Simulation summary

CoGa₃ (P4₂/mnm, #136), (100) surface plane, d_slab = 12.4 Å by PBEsol => calculated band gap 0.00 eV; vs observed: bulk CoGa3 (tetragonal, P42/mnm): band gap 0 eV (a metal, no gap)
TlFeS₂ (C2/m, #12), (100) surface plane, d_slab = 5.0 Å by HSE06 => calculated band gap 0.00 eV
Ga2BP3 (P3m1), (11-20) surface, 7.3 Å film by HSE06 => calculated band gap 1.62 eV
Sr₂AgAl (P2₁/m, #11), (010) surface plane, d_slab = 9.3 Å by HSE12s => calculated band gap 0.00 eV
Ag2MoO4 (Fd-3m) by PBEsol => calculated band gap 1.82 eV; vs observed: optical gap 3.38 eV (the highest of five samples, the lowest being 3.30 eV, at an unstated temperature, by diffuse reflectance, on a powder)
Y₂AlIr₃ (R-3m, #166) by WC => calculated band gap 0.00 eV
Sn₂S₃Te (Pmc2₁, #26) by HSE06+D3(BJ) (remark: doubtful) => calculated band gap 0.30 eV
SrSbO₂Cl (P2₁/m, #11) by r²SCAN+rVV10 => calculated band gap 3.78 eV
HfPd₂In (P4/mmm, #123), (110) surface plane, d_slab = 7.1 Å by HSE06 => calculated band gap 0.00 eV; vs observed: bulk HfPd2In (Heusler, Fm-3m): band gap 0 eV (a metal, no gap)
Cd₅STe₂Se₂ (C2/m, #12) by PBEsol => calculated band gap 0.00 eV
Hf₅N₄ (R-3m, #166), (10-11) surface plane, d_slab = 11.0 Å by r2SCAN => calculated band gap 0.00 eV
Ac4Cu4O4SeS3 (I4mm) by HSEsol => calculated band gap 2.57 eV
HfTaNb₂S₈ (C2/m, #12), ultrathin sheet, 1L by rVV10 => calculated band gap 0.00 eV
Sn2GeSi (Pm), (010) surface, 10.6 Å film, hydrogen-capped by PBEsol => calculated band gap 0.92 eV
Ti₂InN (P6₃/mmc, #194) by HISS => calculated band gap 0.00 eV; vs observed: band gap 0 eV (Cr2AlC type, a metal, no gap)
RuRh₂Pd (R-3m, #166), (11-20) surface plane, d_slab = 9.4 Å by HSE06 => calculated band gap 0.00 eV
La₂Cu₂Ga (Immm, #71), (100) surface plane, d_slab = 6.4 Å by HSE06 => calculated band gap 0.00 eV
MgZr₃ (Pmmn, #59), (001) surface plane, d_slab = 11.0 Å by HSE06 => calculated band gap 0.00 eV
Y₂SiSe (R-3m, #166), (11-20) surface plane, d_slab = 8.1 Å by HSE06 => calculated band gap 0.00 eV
Y₃AlSe₂, (001)-oriented film, around 13 Å in thickness, indices relative to the ordered structure's axes by PBEsol => calculated band gap 0.00 eV
Hf₂ZrCrN₄ (Pmmm, #47) by HISS => calculated band gap 0.00 eV
SrCaZrPbO₆ (R3, #146) by HSE06 => calculated band gap 4.05 eV
CrNbCN (R3m) by TM => calculated band gap 0.00 eV
Ni₂SnSb, (010)-oriented film, film thickness ~10 Å, plane indexed on the ordered lattice, In replacing the outermost Sn atoms by HSE06 => calculated band gap 0.00 eV